Simulation summary

vdW-DF-cx predicts that tongbaite (trichromium dicarbide) has an elastic constant C33 of 534 GPa, an elastic constant C44 of 245 GPa and an elastic constant C66 of 258 GPa.
revPBE predicts that NaOsO3 (space group Pnma) has an elastic constant C33 of 248 GPa, an elastic constant C44 of 67.9 GPa and an elastic constant C66 of 70.2 GPa.
r2SCAN+rVV10 gives dipotassium magnesium dicarbonate (K2Mg(CO3)2) (space group R-3m) an elastic constant C33 of 69.6 GPa, an elastic constant C44 of 7.7 GPa and an elastic constant C66 of 66.0 GPa.
optB86b-vdW predicts that β-dipotassium sulfate has an elastic constant C33 of 62.1 GPa, an elastic constant C44 of 14.9 GPa and an elastic constant C66 of 21.1 GPa.
Experiment gives C (Fd-3m) a C44 of 576 GPa (diamond, 300 K). revTPSS predicts that cubic diamond (carbon) has an elastic constant C33 of 1053 GPa, an elastic constant C44 of 565 GPa and an elastic constant C66 of 565 GPa.
Experimentally, Y2Ti2O7 (Fd-3m) has a C44 of 97.18 GPa (single crystal, resonant ultrasound spectroscopy). LDA gives pyrochlore yttrium dititanate (space group Fd-3m) an elastic constant C33 of 372 GPa, an elastic constant C44 of 109 GPa and an elastic constant C66 of 109 GPa.
revPBE+D3 gives AgAuTe4 (space group P2/c) an elastic constant C33 of 115 GPa, an elastic constant C44 of 19.9 GPa and an elastic constant C66 of 50.3 GPa.
Experimentally, EuSe (Fm-3m) has a C44 of 22.8 GPa (NaCl type, single crystal). AM05 gives rock salt europium monoselenide an elastic constant C33 of 132 GPa, an elastic constant C44 of 23.6 GPa and an elastic constant C66 of 23.6 GPa.
Experimentally, InP (F-43m) has a C44 of 44.2 GPa (zinc-blende, single crystal, 298 K, average of three measurements, ultrasound velocity). PBE0 predicts that ZB indium monophosphide has an elastic constant C33 of 102 GPa, an elastic constant C44 of 48.0 GPa and an elastic constant C66 of 48.0 GPa.
PBE gives colquiriite-type lithium strontium hexafluoroaluminate an elastic constant C33 of 95.3 GPa, an elastic constant C44 of 39.7 GPa and an elastic constant C66 of 30.2 GPa.
Experimentally, Ni (Fm-3m) has a C44 of 122 GPa (fcc, single crystal). revPBE+D3 gives nickel (Ni) (space group Fm-3m) an elastic constant C33 of 316 GPa, an elastic constant C44 of 159 GPa and an elastic constant C66 of 159 GPa.
optB86b-vdW predicts that rock salt barium monosulfide has an elastic constant C33 of 106 GPa, an elastic constant C44 of 17.6 GPa and an elastic constant C66 of 17.6 GPa.
revPBE+D3 gives yttrium hexaboride (YB6) (space group Pm-3m) an elastic constant C33 of 481 GPa, an elastic constant C44 of 33.7 GPa and an elastic constant C66 of 33.7 GPa.
r²SCAN gives Nb2CAs MAX phase an elastic constant C33 of 374 GPa, an elastic constant C44 of 171 GPa and an elastic constant C66 of 115 GPa.
RPBE predicts that orthorhombic osmium diboride (space group Pmmn) has an elastic constant C33 of 730 GPa, an elastic constant C44 of 185 GPa and an elastic constant C66 of 187 GPa.
As measured, EuO (Fm-3m) has a C44 of 54.2 GPa (single crystal, 78 K, ultrasonic velocities). BEEF-vdW predicts that rock salt europous oxide has an elastic constant C33 of 183 GPa, an elastic constant C44 of 53.1 GPa and an elastic constant C66 of 53.1 GPa.
optB88-vdW predicts that chalcopyrite CuGaSe2 (space group I-42d) has an elastic constant C33 of 82.8 GPa, an elastic constant C44 of 37.5 GPa and an elastic constant C66 of 37.9 GPa.
In the lab, Ni2SiO4 (Fd-3m) shows a C44 of 106 GPa (single crystal, 293 K, Brillouin spectroscopy). PBE+U predicts that Ni2SiO4 (space group Fd-3m) has an elastic constant C33 of 319 GPa, an elastic constant C44 of 98.5 GPa and an elastic constant C66 of 98.5 GPa.
HSE06 predicts that fluorite-type AuGa2 has an elastic constant C33 of 91.9 GPa, an elastic constant C44 of 26.6 GPa and an elastic constant C66 of 26.6 GPa.
HSE06 predicts that ScF3 (space group Pm-3m) has an elastic constant C33 of 253 GPa, an elastic constant C44 of 19.5 GPa and an elastic constant C66 of 19.5 GPa.
In experiments on AgI (P63mc), the C33 is 35.4 GPa (β, single crystal, 298 K, constant electric field), the C44 is 3.73 GPa (β, single crystal, 298 K, constant electric field) and the C66 is 3.99 GPa (wurtzite, 298 K). r2SCAN+D3 gives iodargyrite (silver monoiodide) an elastic constant C33 of 42.4 GPa, an elastic constant C44 of 3.7 GPa and an elastic constant C66 of 3.9 GPa.
When KTaO3 (Pm-3m) is measured, the C44 is 99 GPa (cubic perovskite, single crystal, Brillouin scattering). PBE0 predicts that cubic potassium metatantalate has an elastic constant C33 of 468 GPa, an elastic constant C44 of 110 GPa and an elastic constant C66 of 110 GPa.
vdW-DF3-opt2 predicts that Na2Mg(CO3)2 (space group R-3) has an elastic constant C33 of 104 GPa, an elastic constant C44 of 24.5 GPa and an elastic constant C66 of 65.8 GPa.
Experimentally, CsF (Fm-3m) has a C44 of 7.03 GPa (NaCl structure). BEEF-vdW gives rock salt caesium fluoride (space group Fm-3m) an elastic constant C33 of 33.8 GPa, an elastic constant C44 of 7.2 GPa and an elastic constant C66 of 7.2 GPa.